DFT results

[DFT (r2SCAN)] K2Li2HfTe4 in C2/m: electronic permittivity = 6.78, lowest optical vibration = 51 cm⁻¹, highest vibration at Γ, with the longitudinal shift = 371 cm⁻¹, largest principal refractive index = 2.93, largest principal Born charge of Hf = 8.05 e
[DFT (PBEsol)] K2Nb2Si3O12 in P2_13, cubic: electronic permittivity = 3.66, lowest optical vibration at Γ = 35 cm⁻¹, highest vibration at Γ, with the longitudinal shift = 1105 cm⁻¹, width of negative permittivity between 770 and 1250 cm⁻¹ = 191 cm⁻¹
[DFT (r2SCAN)] InCl in P6_3mc, hexagonal: electronic permittivity = 4.32, lowest optical vibration at Γ = -14 cm⁻¹, highest vibration at Γ, with the longitudinal shift = 232 cm⁻¹
[DFT (r2SCAN)] KLiBe2F6 in I4, tetragonal: electronic permittivity = 1.71
[DFT (r2SCAN)] SmScO3 in Pnma, orthorhombic: electronic permittivity = 4.47, lowest optical vibration at Γ = 88 cm⁻¹, highest vibration at Γ, with the longitudinal shift = 676 cm⁻¹, mean frequency of the polar vibrations = 197 cm⁻¹
[DFT (r2SCAN)] half-Heusler ScPtSb: electronic permittivity = 15.98, lowest optical vibration at Γ = 154 cm⁻¹, highest vibration at Γ, with the longitudinal shift = 236 cm⁻¹
[DFT (r2SCAN)] Na2AgBi in Cmcm, orthorhombic: electronic permittivity = 12.84
[DFT (r2SCAN)] CsC2O2 in C2/m, monoclinic: electronic permittivity = 2.77
[DFT (r2SCAN)] ordered Zr0.5Ti0.5O2 in Pc, monoclinic: electronic permittivity = 5.66, lowest optical vibration at Γ = 77 cm⁻¹, highest vibration at Γ, with the longitudinal shift = 877 cm⁻¹, mean frequency of the polar vibrations = 137 cm⁻¹
[DFT (r2SCAN)] Li2SrMgSb2 in P-3m1, trigonal: electronic permittivity = 10.11, lowest optical vibration at Γ = 81 cm⁻¹, highest vibration at Γ, with the longitudinal shift = 388 cm⁻¹, mean frequency of the polar vibrations = 132 cm⁻¹
[DFT (r2SCAN)] ordered CoAs0.5P1.5 in P2_1, monoclinic: electronic permittivity = 22.28, lowest optical vibration = 142 cm⁻¹, highest vibration at Γ, with the longitudinal shift = 492 cm⁻¹, largest principal refractive index = 4.83, mean Born charge of Co = -5.15 e
[DFT (r2SCAN)] CaSn2N2 in P-3m1, trigonal: electronic permittivity = 8.77, lowest optical vibration at Γ = 65 cm⁻¹, highest vibration at Γ, with the longitudinal shift = 566 cm⁻¹, mean frequency of the polar vibrations = 307 cm⁻¹
[DFT (r2SCAN)] FeSeS in P2_13, cubic: electronic permittivity = 16.52, lowest optical vibration = 173 cm⁻¹, highest vibration at Γ, with the longitudinal shift = 407 cm⁻¹, largest principal refractive index = 4.06, mean Born charge of Fe = -3.71 e
[DFT (r2SCAN)] Na2CO3 in C2, monoclinic: electronic permittivity = 2.27, lowest optical vibration = 80 cm⁻¹, highest vibration at Γ, with the longitudinal shift = 1564 cm⁻¹, polar coupling factor 1/ε∞ − 1/ε0 = 0.288
[DFT (r2SCAN)] CsVWO6 in Cm, monoclinic: electronic permittivity = 3.64, lowest optical vibration = 43 cm⁻¹, highest vibration at Γ, with the longitudinal shift = 1015 cm⁻¹, largest principal refractive index = 1.99, largest principal Born charge of V = 5.24 e
[DFT (r2SCAN)] Li2CaGeO4 in Pmn2_1, orthorhombic: electronic permittivity = 3.01, lowest optical vibration at Γ = 105 cm⁻¹, highest vibration at Γ, with the longitudinal shift = 851 cm⁻¹, mean frequency of the polar vibrations = 197 cm⁻¹
[DFT (r2SCAN)] LiF in P4_2/mnm, tetragonal: electronic permittivity = 1.80, lowest optical vibration at Γ = 75 cm⁻¹, highest vibration at Γ, with the longitudinal shift = 713 cm⁻¹ [experiment: LiF (Fm-3m): electronic permittivity = 1.92]
[DFT (r2SCAN)] BeP2O6 in Aea2, orthorhombic: electronic permittivity = 2.06
[DFT (r2SCAN)] ZrSn6F16 in C2/c, monoclinic: electronic permittivity = 3.08
[DFT (r2SCAN)] SnBrF in P4/nmm, tetragonal: electronic permittivity = 5.68
[DFT (r2SCAN)] cubic CsLiMoO4: electronic permittivity = 2.46, lowest optical vibration at Γ = -72 cm⁻¹, highest vibration at Γ, with the longitudinal shift = 962 cm⁻¹ [experiment: electronic permittivity = 2.47 (from refractive indices by prism coupling, on a single crystal)]
[DFT (r2SCAN)] Lu2TaReN6 in Pc, monoclinic: electronic permittivity = 13.64
[DFT (r2SCAN)] Tl3HgBr5 in I4/mcm, tetragonal: electronic permittivity = 5.28
[DFT (r2SCAN)] BiO(IO3) in Pca2_1, orthorhombic: electronic permittivity = 5.19, lowest optical vibration at Γ = 44 cm⁻¹, highest vibration at Γ, with the longitudinal shift = 784 cm⁻¹, mean frequency of the polar vibrations = 65 cm⁻¹, ions' part of the static permittivity = 25.2
[DFT (r2SCAN)] Li3In3Mo2O12 in R3, rhombohedral: electronic permittivity = 5.08, lowest optical vibration at Γ = 103 cm⁻¹, highest vibration at Γ, with the longitudinal shift = 863 cm⁻¹
[DFT (r2SCAN)] Na2AuAs in Cmcm, orthorhombic: electronic permittivity = 13.19
[hybrid DFT (HSE06)] α-TeO2: electronic permittivity = 4.55, lowest optical vibration at Γ = 57 cm⁻¹, highest vibration at Γ, with the longitudinal shift = 832 cm⁻¹ [experiment: electronic permittivity = 5.38 (alpha, tetragonal paratellurite, single crystal, along c, 300 K, FT-IR reflectance)]
[DFT (r2SCAN)] Na2HfF6 in P4_2/mnm, tetragonal: electronic permittivity = 1.95, lowest optical vibration at Γ = 38 cm⁻¹, highest vibration at Γ, with the longitudinal shift = 595 cm⁻¹
[DFT (r2SCAN)] LuYCu2S4 in P3m1: electronic permittivity = 7.68, lowest optical vibration = 39 cm⁻¹, highest vibration at Γ, with the longitudinal shift = 369 cm⁻¹, frequency of Cu in step with its own copies = 116 cm⁻¹
[DFT (r2SCAN)] BiThO3(IO3) in Pca21: electronic permittivity = 5.07
[DFT (r2SCAN)] hexagonal BaI2: electronic permittivity = 4.05, lowest optical vibration at Γ = 32 cm⁻¹, highest vibration at Γ, with the longitudinal shift = 125 cm⁻¹, mean frequency of the polar vibrations = 42 cm⁻¹
[DFT (r2SCAN)] Li3AuS2 in Ibam, orthorhombic: electronic permittivity = 5.12